Simulation summary

Within r2SCAN + SOC, LaCu2AlS4 (I222) is found to have a bandgap (r2SCAN, SOC included) of 0.61 eV.
CaTi2SnO6 (Amm2) was studied in r2SCAN + SOC, where its bandgap (r2SCAN, SOC included) equals 1.95 eV.
monoclinic HgRbCl2F (P2_1/m, #11) was studied in r2SCAN + SOC, where its bandgap (r2SCAN, SOC included) equals 2.88 eV.
triclinic Na2Sb5O3S2C2N2F9 (P-1, #2) was studied in r2SCAN + SOC, where its bandgap (r2SCAN, SOC included) equals 3.38 eV.
CaPO3 (P21/c) was studied in r2SCAN + SOC, where its bandgap (r2SCAN, SOC included) equals 6.02 eV.
trigonal bismuth magnesium protactinium oxide BiMgPaO6 (P312, #149) was studied in r2SCAN + SOC, where its bandgap (r2SCAN, SOC included) equals 2.14 eV.
Within r2SCAN + SOC, monoclinic bismuth gallium hafnium oxide BiGaHfO5 (C2/c, #15) is found to have a bandgap (r2SCAN, SOC included) of 2.03 eV.
Within r2SCAN + SOC, monoclinic cesium cerium magnesium selenide Cs2Ce2MgSe6 (C2/m, #12) is found to have a bandgap (r2SCAN, SOC included) of 1.12 eV.
Within r2SCAN + SOC, orthorhombic barium lanthanum selenide BaLa2Se4 (Cmcm, #63) is found to have a bandgap (r2SCAN, SOC included) of 1.59 eV.
Within r2SCAN + SOC, trigonal radium cadmium niobium oxide Ra3CdNb2O9 (P-3m1, #164) is found to have a bandgap (r2SCAN, SOC included) of 3.45 eV.
orthorhombic magnesium mercury sulfide MgHg2S3 (Imm2, #44) was studied in r2SCAN + SOC, where its bandgap (r2SCAN, SOC included) equals 0.95 eV.
Within r2SCAN + SOC, K4SrSi3O9 (Ama2) is found to have a bandgap (r2SCAN, SOC included) of 4.94 eV.
monoclinic WBaO2F4 (P2/c, #13) was studied in r2SCAN + SOC, where its bandgap (r2SCAN, SOC included) equals 4.57 eV.
monoclinic AuCs4I2Cl (P2/m, #10) was studied in r2SCAN + SOC, where its bandgap (r2SCAN, SOC included) equals 3.58 eV.
Within r2SCAN + SOC, orthorhombic NaGe3P3 (Pmc2_1, #26) is found to have a bandgap (r2SCAN, SOC included) of 1.39 eV. When it is measured, the band gap is 2.06 eV (powder, diffuse reflectance).
KAcTeSe (R3m) was studied in r2SCAN + SOC, where its bandgap (r2SCAN, SOC included) equals 2.11 eV.
Within r2SCAN + SOC, Ba8ZrTi7O24 (I4mm) is found to have a bandgap (r2SCAN, SOC included) of 2.25 eV.
rhombohedral PbNa2GeBr6 (R3, #146) was studied in r2SCAN + SOC, where its bandgap (r2SCAN, SOC included) equals 1.95 eV.
Within r2SCAN + SOC, orthorhombic BaICl (Pnma, #62) is found to have a bandgap (r2SCAN, SOC included) of 3.89 eV.
Within r2SCAN + SOC, K2NaAg3(CN)6 (P-31m) is found to have a bandgap (r2SCAN, SOC included) of 2.78 eV.
Within r2SCAN + SOC, monoclinic C6H22Cl7N4Rh (C2/c, #15) is found to have a bandgap (r2SCAN, SOC included) of 2.15 eV.
Within r2SCAN + SOC, monoclinic PtSeS (C2/m, #12) is found to have a bandgap (r2SCAN, SOC included) of 0.83 eV.
triclinic C28H28Br2N2O12 (P-1, #2) was studied in r2SCAN + SOC, where its bandgap (r2SCAN, SOC included) equals 2.34 eV.
Rb2Ga3 (I4/mmm) was studied in r2SCAN + SOC, where its bandgap (r2SCAN, SOC included) equals 0.34 eV.
Within r2SCAN + SOC, orthorhombic potassium silver sulfide KAgS (Pnma, #62) is found to have a bandgap (r2SCAN, SOC included) of 2.56 eV.
orthorhombic lanthanum tungsten nitride La2WN4 (Fddd, #70) was studied in r2SCAN + SOC, where its bandgap (r2SCAN, SOC included) equals 1.86 eV.
Ca6N3Br2Cl (P-3m1) was studied in r2SCAN + SOC, where its bandgap (r2SCAN, SOC included) equals 2.77 eV.
Within r2SCAN + SOC, TlCeS2Cl (P21/m) is found to have a bandgap (r2SCAN, SOC included) of 0.91 eV.
Within r2SCAN + SOC, tetragonal Cu2TeI4 (I4/m, #87) is found to have a bandgap (r2SCAN, SOC included) of 1.17 eV.
Within r2SCAN + SOC, C26H36Br2N4O6 (P-1) is found to have a bandgap (r2SCAN, SOC included) of 3.28 eV.
CaMgTe2 (Pmmn) was studied in r2SCAN + SOC, where its bandgap (r2SCAN, SOC included) equals 1.85 eV.
Within r2SCAN + SOC, orthorhombic Nb2Tl5S4Cl9 (Immm, #71) is found to have a bandgap (r2SCAN, SOC included) of 1.67 eV.